Calculated properties

Task: estimate the PBEsol result for CrTiSiN in R3m, rhombohedral (biaxial ε_∥ = -2%, (0001) plane).
Answer: unit-cell edge length a 2.843 Å, unit-cell edge length c 19.02 Å, mass density 5.312 g/cm³, average nearest-neighbor distance 2.116 Å, shortest center-to-vertex distance in the Cr coordination polyhedron 1.918 Å and longest Cr–neighbour distance in the first coordination sphere 1.918 Å

Q: What does PBEsol give for AlTaO4 in C2/m?
A: The unit-cell edge length a is 12.17 Å, the unit-cell parameter b is 3.785 Å, the unit-cell edge length c is 6.458 Å, the mass density is 6.376 g/cm³, the average nearest-neighbor distance is 1.868 Å and the conventional-cell β is 107.7 degrees.
As measured, it has a = 12.135, b = 3.776, c = 6.449 Å (database entry for the structure in Z. Anorg. Allg. Chem. 596, on the paper's own axes). As measured, AlTaO4 (alumotantite, Pbcn) has a density of 7.47 g/cm³.

Q: What does HSE06 give for InAlAsSb in P3m1, trigonal?
A: The calculated energy band gap is 0.47 eV.

Q: What does r2SCAN give for HfCoNiSi2 in I-4m2?
A: The electronic density of states near the Fermi level (within about 0.2 eV) is 0.400 states/eV per atom, the spin polarization ratio near the Fermi energy is 3.98 % and the largest on-site spin moment is 0.832 μB.

Task: estimate the PBEsol result for Hf2ZrNbO8 in Pmm2, orthorhombic (+2% axial strain in the [100] direction).
Answer: strain energy E_s 3.359 meV per atom and uniaxial stress (tension positive) 5.219 GPa

Task: estimate the PBEsol result for WTiP2Cl2 in P-6m2, hexagonal.
Answer: electronic density of states near the Fermi level (within about 0.2 eV) 0.774 states/eV per atom

Q: What does r2SCAN give for Cu4InBi in P-6m2, hexagonal?
A: The unit-cell edge length a is 4.516 Å, the unit-cell edge length c is 5.662 Å, the mass density is 9.598 g/cm³, the average nearest-neighbor distance is 2.554 Å, the shortest center-to-vertex distance in the In coordination polyhedron is 2.607 Å and the longest In–neighbour distance in the first coordination sphere is 2.880 Å.

Task: estimate the PET-OMat-S (machine-learned potential) result for Sr2FeNiO6 in Fm-3m, cubic.
Answer: isotropic aggregate V_P 6.201 km s⁻¹, v_t (polycrystal) 3.502 km s⁻¹ and Debye temperature Θ_D from the average sound velocity 508.8 K

Task: estimate the PBEsol result for LaPtSi in I4_1md, tetragonal.
Answer: calculated energy band gap 0.00 eV
Experimentally, it has a band gap of 0 eV (tI12, a metal, no gap).

Task: estimate the PBE+U result for NaFeF4 in P2_1/c, monoclinic.
Answer: cell volume per atom 13.6 A^3/atom
Measurements on it find a volume of 12.99 Å³/atom (diffraction).

Q: What does r2SCAN give for Ba2CaWO6 in I4/m, tetragonal (biaxial ε_∥ = -4.5%, (110) plane) (remark: doubtful)?
A: The effective mass of electrons is 0.84 m_0.

Task: estimate the GW (G₀W₀@PBE) result for Al2AsSb in Pmn2_1, orthorhombic (-1.5% axial strain in the [010] direction).
Answer: calculated direct band gap 1.417 eV

Task: estimate the Stillinger-Weber (force field) result for ZnSe in P6_3mc, hexagonal (same cell size and shape as ZnS).
Answer: bulk elastic modulus 240 GPa
Experimentally, unstrained ZnSe (F-43m) has a bulk modulus of 62.5 GPa.

Q: What does PBE give for MnS in P6_3/mmc, hexagonal (at 7.5 GPa)?
A: The electronic density of states near the Fermi level (within about 0.2 eV) is 0.421 states/eV per atom, the mean carrier speed at the Fermi energy is 2.711 10⁵ m/s and the largest on-site spin moment is 2.359 μB.
Experiment gives MnS (α, Fm-3m) at ambient pressure an ordered moment of 5 μB (for Mn, 4.2 K).

Q: What does LDA give for AgBi2S3Br in P2_1/m, monoclinic (+1.2% axial strain in the [100] direction)?
A: The calculated energy band gap is 0.36 eV.

Task: estimate the PET-MAD-S 1.6 (machine-learned potential) result for CuAu-I ordered InGaAs2 in P-4m2 (-0.75% biaxial strain in the (001) plane).
Answer: cell volume per atom 25.4 A^3/atom